compound & symmetry & system & method & remark & result & experimental value \\
\hline
CuY$_4$La & P4/mmm & at the lattice parameters of LaY$_4$Ag & optB86b-vdW & - & average DOS within approximately ±0.2 eV of the Fermi level 1.591 states/eV per atom & - \\
SnMg$_4$S$_3$Se$_2$ & Imm2 & - & LDA & - & electron band mass 0.31 m0 & - \\
YInO2S & P4mm & - & HSE06 & - & calculated E$_g$ (direct) 3.287 eV & - \\
Ir$_3$CoLa$_4$Ge$_4$ & I$\bar{4}$2m & - & BEEF-vdW & - & average DOS within approximately ±0.4 eV of the Fermi level 0.656 states/eV per atom; spin polarization near the Fermi level 10.01 %; largest local spin magnetic moment μ$_{spin}$ 0.873 μB & - \\
Al$_4$InAs$_2$Sb$_3$ & Cm & uniaxial strain ∥ [010]: -1% & PET-OMAD-S+D3(BJ) (machine-learned potential) & without LO-TO splitting & top zone-centre optical mode 353 1/cm & - \\
TiAsH & F$\bar{4}$3m & - & PBEsol & without LO-TO splitting & top zone-centre optical mode 318 1/cm & - \\
ZnScGaSeS2Te & P1 & - & PBEsol & - & bulk modulus 29 GPa & - \\
D019 SnNi$_3$ & - & - & MS0 & - & average volume per atom 12.3 Å³/atom & volume = 12.89 Å³/atom (diffraction) \\
InNaCs$_2$Br$_2$Cl$_4$ & I4/mmm & - & r2SCAN & - & highest phonon frequency at q = 0 for the cell used in the calculation 260.5 1/cm & - \\
Co$_2$Ti$_2$Dy & I4/mmm & uniaxial strain ∥ [100]: -1.5% & SevenNet-0 (machine-learned potential) & doubtful: it relaxed to a cell whose proportions differ from the given one's by over 8% & average volume per atom 16.7 Å³/atom & - \\
HgPdYGe$_2$ & I$\bar{4}$m2 & at the lattice parameters of YPdZnGe$_2$ & MACE-MPA-0 (machine-learned potential) & without LO-TO splitting & top zone-centre optical mode 316 1/cm & - \\
Cu$_3$Pt & R$\bar{3}$m & at the lattice parameters of PtNi$_3$ & r2SCAN & without LO-TO splitting & top zone-centre optical mode 281 1/cm & - \\
SnPtLa & P$\bar{6}$m2 & - & r2SCAN & - & unit-cell parameter a 4.695 Å; length of lattice vector c 3.941 Å; mass per unit volume 9.990 g/cm3; average distance from each atom to its closest neighbor 2.924 Å; minimum distance from Pt to its nearest neighbors 2.711 Å; maximum first-shell bond length around platinum 2.711 Å & - \\
ordered Ba$_{0.5}$Ca$_{0.5}$F & C2/m & - & SG4 & - & calculated electronic band gap 0.00 eV & - \\
AgZr$_2$Hf & P4/mmm & - & HSE06 & - & calculated electronic band gap 0.00 eV & - \\
AuPt$_2$Mo & P4/mmm & at the lattice parameters of MoPt$_2$Cu & HSE12s & - & average DOS within approximately ±0.2 eV of the Fermi level 0.381 states/eV per atom; avg. Fermi velocity v$_F$ 6.735 10⁵ m/s & - \\